{"compound": "LiAlO₂", "space_group": "I4̄2d", "method": "DFT-LDA", "volume [Å^3/atom]": 10, "measured": "LiAlO2 (P41212): volume = 10.43 Å³/atom (345 K, diffraction)"}